crystal  space group  system  method  result  measured
Hg₂ZnSTe₂  I-4m2, tetragonal  -  r²SCAN  a 4.393 Å; c 18.57 Å; density ρ 6.985 g/cm^3; nearest-neighbor distance averaged over all atoms 2.628 Å; shortest nearest-neighbor distance 2.606 Å  -
Al₂SiTe  I-42d, tetragonal  -  HSE06  a 5.951 Å; c 11.91 Å; density ρ 3.303 g/cm^3; nearest-neighbor distance averaged over all atoms 2.509 Å; shortest nearest-neighbor distance 2.432 Å  -
Ag₂CO₃  P-6, hexagonal  Si incorporated on the C sublattice (Si_{C}) (site 1 of 3), 1-in-6 replacement  r²SCAN  a 9.216 Å; c 3.261 Å; average of the 3 shortest interatomic distances from the doping site 1.572 Å; ΔV/V (per-atom volumes) 3.011 %  -
As₄Se₃  R-3m, rhombohedral  -  rVV10  a 3.866 Å; c 38.99 Å  -
YRhAu2  P4/mmm  Lu substituting for Y, 1 in 8  r²SCAN  a 4.078 Å; c 4.338 Å; average of the 12 shortest interatomic distances from the doping site 2.927 Å; ΔV/V (per-atom volumes) -0.418 %  -
orthorhombic MgSiO₃ perovskite  -  -  r²SCAN  a 4.933 Å; unit cell dimension b 6.899 Å; c 4.774 Å  a = 4.93, b = 6.899, c = 4.778 Å (diffraction, on the paper's own axes)
B11 TiAu  -  Zr incorporated on the Au sublattice (Zr_{Au}), 25% Zr substitution  r²SCAN  a 3.264 Å; c 6.567 Å; average of the 14 shortest interatomic distances from the doping site 3.058 Å; ΔV/V (per-atom volumes) 3.937 %  -
Mg₂TiO₄ (magnesium titanium oxide)  Pbam, orthorhombic  Nb incorporated on the Ti sublattice (Nb_{Ti}), 1-in-4 replacement  r²SCAN  a 5.113 Å; unit cell dimension b 9.633 Å; c 2.950 Å; average of the 6 shortest interatomic distances from the doping site 2.009 Å; ΔV/V (per-atom volumes) 1.848 %  -
Zr₃CrAl₂C₂ (zirconium chromium aluminum carbide)  P3m1, trigonal  Mn incorporated on the Cr sublattice (Mn_{Cr}), 1-in-4 replacement  r²SCAN  a 3.242 Å; c 14.08 Å; average of the 3 shortest interatomic distances from the doping site 2.086 Å; ΔV/V (per-atom volumes) -0.291 %  -
NbSnPtS₆ (niobium tin platinum sulfide)  P3m1, trigonal  -  r²SCAN+rVV10  a 3.531 Å; c 17.15 Å  -
Sc₃AsTe₂  C2/c, monoclinic  -  r²SCAN  a 7.125 Å; unit cell dimension b 12.17 Å; c 7.013 Å; density ρ 5.400 g/cm^3; nearest-neighbor distance averaged over all atoms 2.780 Å; cell angle beta (conventional cell) 109.8 degrees  -
ZnSiO3  Pnma  -  r²SCAN  a 4.910 Å; unit cell dimension b 6.988 Å; c 4.811 Å  -